DFT results

formula & space group & system & method & remark & result & measured \\
\hline
cubic NaMnH$_{3}$ & #221 & - & PBEsol & not the ground state; doubtful: the gap is so narrow that the bands may be inverted & direction-averaged hole mass m$_{h}$ (harmonic mean) 0.539 m_0 & - \\
tetragonal cadmium silicon arsenide & #122 & same cell size and shape as ZnSiAs$_{2}$ & PBE+D2 & - & electron band mass 0.08 m_0 & - \\
monoclinic TaWN$_{2}$ & #8 & - & MACE-MPA-0 (machine-learned potential) & doubtful: it relaxed to a cell whose proportions differ from the given one's by over 8% & enthalpy of formation -0.52 eV atom⁻¹ & - \\
tetragonal nickel(II) sulfide & #131 & - & PBE & without LO-TO splitting & highest-frequency Γ mode without LO–TO splitting 408 cm-1 & NiS (R3m): highest zone-centre phonon 370 cm⁻¹ (Raman) \\